First-principles data

| Crystal | Symmetry | Case | Method | Remark | Volume [Å³/atom] | lab value |
|---|---|---|---|---|---|---|
| hexagonal bismuth antimonide (BiSb) | P6_3mc, no. 186 | - | MS2 | - | 39.8 | - |
| orthorhombic Mo2GeSi3 | Amm2, no. 38 | - | r2SCAN meta-GGA | - | 13.8 | - |
| rhombohedral GeBi2S2Te2 | R3m, no. 160 | at 1.5 GPa | rVV10 | - | 28.0 | - |
| 6H-silicon carbide | - | started as P63mc | DFT-LDA | - | 10.2 | volume = 10.36 Å³/atom (6-layer polytype, diffraction) |
| hexagonal Ta2W3CN4 | P-6m2, no. 187 | -2% biaxial strain in the (11-20) plane | PET-OMat-S (machine-learned potential) | - | 10.5 | - |
| hexagonal indium monosulfide (InS) | P-6m2, no. 187 | at 1.5 GPa | PBE+D3(BJ) | - | 24.9 | InS (Pnnm) at ambient pressure: volume = 23.29 Å³/atom (diffraction) |
| monoclinic HgZnS2 | Cm, no. 8 | -0.75% biaxial strain in the (010) plane | r2SCAN meta-GGA | - | 22.5 | - |
| tetragonal K2NaScF6 | P4/mmm, no. 123 | P4/mmm order with 33% unlike pairs | PET-OMAD-S (machine-learned potential) | - | 15.7 | K2NaScF6 (Fm-3m): volume = 15.20 Å³/atom (diffraction) |
| alpha-quartz GeO2 | P3221 | - | SevenNet-0+D3(BJ) (machine-learned potential) | - | 13.6 | volume = 13.53 Å³/atom (diffraction) |
| trigonal RuIrCo | P3m1, no. 156 | at 12 GPa | DFT (PBEsol) | - | 12.3 | - |
| tetragonal Ba2SbVO6 | P4/mmm, no. 123 | spins ferromagnetic | DFT (PBE) | - | 13.9 | - |
| rhombohedral RhCo | R-3m, no. 166 | - | MACE-MPA-0 (machine-learned potential) | not the ground state | 13.0 | - |